Calculated properties

tetragonal HfZrNb2N4 [I-4m2] by PET-MAD-S 1.6 (machine-learned potential) -> E_f -1.5 eV atom⁻¹
trigonal GaAl2P3 [P3m1] by DFT (PBEsol) -> E_f -0.5 eV atom⁻¹
trigonal InScN2 [P3m1] by PET-OMAD-S (machine-learned potential) -> E_f -0.9 eV atom⁻¹
cubic KLi3I4 [Pm-3m] by PBE+D3(BJ) -> E_f -1.5 eV atom⁻¹
MgAl2O4 spinel [Fd-3m] by LAK (remark: doubtful: it includes the strain energy of another functional's geometry) -> E_f -3.3 eV atom⁻¹ [experiment: formation enthalpy = -2299.1 kJ/mol (spinel, 298.15 K, about 15% inversion)]
Ag3Cu3Sn2 [P-6m2] by DFT (PBEsol) -> E_f 0.0 eV atom⁻¹
TaNbB2 [P4/mmm] by DFT (r2SCAN) -> E_f -0.7 eV atom⁻¹
cubic YP6 [Pm-3m] by SCAN -> E_f 1.0 eV atom⁻¹
HfRuPdSi2 [I-4m2] by DFT (PBE) -> E_f -0.7 eV atom⁻¹
trigonal CdZnS2 [P3m1] by DFT (PBE) -> E_f -0.7 eV atom⁻¹
Ca2AsI [R-3m] by DFT (PBEsol) -> E_f -1.5 eV atom⁻¹
cubic Li8SeS3 [Pm-3m] by PET-OMAD-S (machine-learned potential) -> E_f -1.3 eV atom⁻¹
C15 TaV2 [Fd-3m] by DFT (PBE) -> E_f -0.1 eV atom⁻¹
tetragonal NaSnSi [P4/nmm] by PET-MAD-S 1.6 (machine-learned potential) -> E_f 0.1 eV atom⁻¹
D022 VAl3 by MACE-MPA-0 (machine-learned potential) -> E_f -0.3 eV atom⁻¹ [experiment: formation enthalpy = -111 kJ/mol (at 298 K, by calorimetry)]
Cd3Se2Te [P-3m1] by DFT-LDA -> E_f -0.4 eV atom⁻¹